First-principles data

Ir-Pt-Al compound IrPtAl2 [No. 67], on the lattice of IrCuAl2 / LDA / density of electronic states g(E) within roughly 0.2 eV on either side of the Fermi level 0.426 states/eV per atom
cobalt nickel silicide (CoNiSi2) [No. 31] / optB86b-vdW / density of electronic states g(E) within roughly 0.2 eV on either side of the Fermi level 0.331 states/eV per atom
Ti6PdSn [Pm-3] / rVV10 / density of electronic states g(E) within roughly 0.2 eV on either side of the Fermi level 1.219 states/eV per atom
Mg-Sr-Au-Zn compound MgSrAu2Zn2 [No. 164] / PBEsol / density of electronic states g(E) within roughly 0.2 eV on either side of the Fermi level 0.402 states/eV per atom / GH 26.18 GPa / polycrystalline Young's modulus (Hill) 69.34 GPa / elastic stiffness c11 131.8 GPa / elastic stiffness c12 69.54 GPa / elastic stiffness c13 37.60 GPa
Lu2PdAl6 [P-3m1] / PBEsol / density of electronic states g(E) within roughly 0.2 eV on either side of the Fermi level 0.453 states/eV per atom / GH 39.75 GPa / polycrystalline Young's modulus (Hill) 104.4 GPa / elastic stiffness c11 165.4 GPa / elastic stiffness c12 50.30 GPa / elastic stiffness c13 71.69 GPa
Ir2Ni [P-3m1], -2% uniaxial strain along [11-20] / PBEsol / density of electronic states g(E) within roughly 0.2 eV on either side of the Fermi level 1.292 states/eV per atom / Fermi-surface average of vF 3.906 10⁵ m/s / max. atomic spin moment ms 0.062 μ_B / E_strain 8.976 meV per atom / longitudinal stress in uniaxial tension (+) or compression (−) -11.37 GPa
Pd-Fe compound Pd2Fe7 [No. 162] / r²SCAN / density of electronic states g(E) within roughly 0.2 eV on either side of the Fermi level 0.518 states/eV per atom / spin polarization P close to the Fermi level -51.89 % / max. atomic spin moment ms 3.070 μ_B
tin lead silicide (Sn2PbSi) [No. 122], -2% uniaxial strain along [110] / OFR2 / density of electronic states g(E) within roughly 0.2 eV on either side of the Fermi level 0.063 states/eV per atom
PbSiGe6 [No. 82], +3% biaxial strain in the (001) plane / optB86b-vdW / density of electronic states g(E) within roughly 0.2 eV on either side of the Fermi level 0.071 states/eV per atom / E_strain 12.34 meV per atom / average in-plane stress (tensile positive) 2.480 GPa
ZrAgGa2 [P4/mmm] / PBEsol / density of electronic states g(E) within roughly 0.2 eV on either side of the Fermi level 0.355 states/eV per atom / Fermi-surface average of vF 6.298 10⁵ m/s / GH 57.65 GPa / polycrystalline Young's modulus (Hill) 148.7 GPa / elastic stiffness c11 175.9 GPa / elastic stiffness c12 88.71 GPa
Mg-Ir compound MgIr3 [No. 44], -1.5% biaxial strain in the (001) plane / vdW-DF-cx / density of electronic states g(E) within roughly 0.2 eV on either side of the Fermi level 0.464 states/eV per atom / Fermi-surface average of vF 5.622 10⁵ m/s / E_strain 10.73 meV per atom / average in-plane stress (tensile positive) -8.161 GPa
Y-Cu-Al compound YCuAl [No. 189] / rev-vdW-DF2 / density of electronic states g(E) within roughly 0.2 eV on either side of the Fermi level 0.522 states/eV per atom
Ti3Cu4 [I4/mmm] / r²SCAN / density of electronic states g(E) within roughly 0.2 eV on either side of the Fermi level 0.399 states/eV per atom / spin polarization P close to the Fermi level -5.53 % / max. atomic spin moment ms 0.388 μ_B; vs experiment: ordered moment 0.17 μB (single crystal, for Ti, 5 K, single-crystal neutron diffraction)
Cd-Mg-Pt-Al compound CdMgPt2Al [No. 119] / optPBE-vdW / density of electronic states g(E) within roughly 0.2 eV on either side of the Fermi level 0.240 states/eV per atom
La6As3P [Cm], +0.5% uniaxial strain along [100] / PBEsol / density of electronic states g(E) within roughly 0.2 eV on either side of the Fermi level 0.904 states/eV per atom / E_strain 0.126 meV per atom / longitudinal stress in uniaxial tension (+) or compression (−) 0.203 GPa
Mg-Cd-Zn compound MgCdZn2 [No. 139] / r²SCAN / density of electronic states g(E) within roughly 0.2 eV on either side of the Fermi level 0.299 states/eV per atom / free-carrier plasma energy averaged over all directions 9.311 eV / intraband plasma energy for polarisation parallel to the basal plane 9.163 eV / free-carrier plasma energy in the c direction 9.600 eV / ⟨ρλ⟩ (orientational average) 8.097 10⁻¹⁶ Ω m² / bulk resistivity × MFP, basal plane 8.460 10⁻¹⁶ Ω m²